[rev-vdW-DF2] HfVSn2S8 (P3m1): cell volume per atom = 21.4 A^3/atom
[EAM (force field)] CoFe (P-3m1): cell volume per atom = 11.4 A^3/atom; vs experiment: CoFe (Pm-3m): volume = 11.66 Å³/atom (diffraction)
[r²SCAN] MgTaCo6 (P4/mmm): cell volume per atom = 12.1 A^3/atom
[PET-MAD-S 1.6 (machine-learned potential)] Ba2IrRhNb2F2 (P-4m2): cell volume per atom = 24.5 A^3/atom
[GGA-PBEsol] Sc2Rh4Ag2B (I4/mmm): cell volume per atom = 14.5 A^3/atom
[r²SCAN] TaPd8 (I4/mmm): cell volume per atom = 15.0 A^3/atom
[SevenNet-0 (machine-learned potential)] NaNCO (R3m), -2.4% biaxial strain in the (0001) plane: cell volume per atom = 14.2 A^3/atom; vs experiment: unstrained NaNCO (R3m): volume = 13.93 Å³/atom (diffraction)
[GGA-PBEsol] BAl6P2As5 (Imm2): cell volume per atom = 20.8 A^3/atom